[MS-PBEl] V3Mo5 in P4/mmm (remark: doubtful: the average over energy may be far from the value at the Fermi level itself, and can even change the other way): density of states within about 0.2 eV of the Fermi level = 0.552 states/eV per atom
[optB88-vdW] VCu3 in Pm-3m: density of states within about 0.2 eV of the Fermi level = 0.647 states/eV per atom, mean Fermi velocity = 3.693 10⁵ m/s, spin polarisation near the Fermi level = -10.54 %, largest spin moment on one atom = 2.190 μB
[r²SCAN] ordered In0.4Ga0.6P0.4As0.6 in R3m: lowest optical phonon at the zone centre (negative if imaginary) = 39.59 cm⁻¹, mean lattice thermal conductivity at 300 K = 18.70 W/(m K), lattice thermal conductivity across the c axis at 300 K = 21.44 W/(m K), mean lattice thermal conductivity at 300 K with a single isotope of each element = 18.91 W/(m K)
[HSE06] HNaS in P21/m, cell parameters taken from NaHSe: mean distance to the nearest neighbour = 1.843 Å, mean distance from the S site to its first shell of neighbours = 1.345 Å
[r²SCAN] Sr2ZnSe2F2 in P-4m2, on the lattice of Sr2ZnTe2F2 (remark: without LO-TO splitting): top optical phonon = 266 cm-1
[HSE06] Ti4CdAg in P4/mmm (remark: doubtful: it includes the strain energy of another functional's geometry): energy of formation = -0.05 eV/atom
[HSE06] rock-salt PbSe in Fm-3m, -1.2% isotropic strain within the (110) plane: volume = 29.0 Å³/atom; vs experimental value: unstrained PbSe (Fm-3m): volume 28.71 Å³/atom (diffraction)
[r²SCAN] CuInTe2 in I-42d: energy of formation = -0.37 eV/atom; vs experimental value: formation enthalpy -107.1 kJ/mol, or -0.2775 eV/atom